Calculations on ordered Ti₀.₅Hf₀.₅O₂ (I4₁/a, #88) with r2SCAN meta-GGA yield a volume of 10.6 A^3/atom.
With SG4, we obtain for In₂AlGaAs₂Sb₂ (Pm, #6) a volume of 28.2 A^3/atom.
Calculations on Sc₃GaPb (Pm-3m, #221) with DFT-LDA yield a volume of 24.0 A^3/atom.
With WC, we obtain for Zr₂AuZn (P4mm, #99) a volume of 18.8 A^3/atom.
With GFN1-xTB (tight binding), we obtain for laitakarite (Bi4Se3) (R-3m) a volume of 27.4 A^3/atom. Measurements on it find a volume of 30.08 Å³/atom (diffraction).
With SG4, we obtain for Ag₅Sn (P-62m, #189) a volume of 17.6 A^3/atom.
With r2SCAN+D3(BJ), we obtain for HfSeS (P3m1) (1 + 1 superlattice) a volume of 23.6 A^3/atom.
With MACE-MPA-0 (machine-learned potential), we obtain for platinum pernitride (Pa-3, #205) (-1.5% uniaxial strain along [001]) a volume of 9.7 A^3/atom.
Calculations on HfPtGa (P-6m2, #187) with DFT-LDA yield a volume of 16.0 A^3/atom.
Calculations on LaMnGa (P4/nmm, #129) with TM (remark: not the ground state; doubtful) yield a volume of 22.0 A^3/atom.
Calculations on PtCuZn₄ (C2/m, #12) with PET-OMat-S (machine-learned potential) yield a volume of 14.1 A^3/atom.
With vdW-DF2, we obtain for RbAgC₂ (P4/mmm, #123) a volume of 28.0 A^3/atom.
With HSE06 hybrid DFT, we obtain for Ru2Rh4In5Ga (I4mm) (+3% uniaxial strain along [110]) a volume of 16.0 A^3/atom.
With r2SCAN+D3(BJ)-ATM, we obtain for Ta₃S₂ (I4/mmm, #139) a volume of 17.3 A^3/atom. Experiment gives Ta3S2 (Aem2) a volume of 18.05 Å³/atom (diffraction).
Calculations on Al₃B₄N₇ (R3m, #160) (at 2.5 GPa) with r2SCAN meta-GGA yield a volume of 7.8 A^3/atom.
With rev-vdW-DF2, we obtain for Hg₅Zn₂Se₇ (I-4m2, #119) a volume of 28.5 A^3/atom.
With mBEEF, we obtain for ordered Ga₀.₅Al₀.₅N (R-3m, #166) (at 6 GPa) a volume of 8.5 A^3/atom.
With HSE06 hybrid DFT, we obtain for CdHgZn₂S₄ (P-42m, #111) a volume of 22.7 A^3/atom.
With revTPSS, we obtain for RuAl₃ (P-3m1, #164) a volume of 15.0 A^3/atom.
With sX-LDA, we obtain for B₃PAsSb (P3m1, #156) (at 4 GPa) a volume of 13.5 A^3/atom.
Calculations on Mg₂HgZn₃Te₆ (P3m1, #156) with PET-OMat-S (machine-learned potential) yield a volume of 32.4 A^3/atom.
With rVV10, we obtain for NbReSSe₃ (P3m1, #156) a volume of 21.1 A^3/atom.
With r2SCANh, we obtain for Ag₂CuTaTe₄ (P-42m, #111) (at 1.5 GPa) a volume of 29.3 A^3/atom.
With SevenNet-0 (machine-learned potential), we obtain for FeHfSb2 (P-3m1) (remark: doubtful: it relaxed to a cell whose proportions differ from the given one's by over 8%) a volume of 20.8 A^3/atom.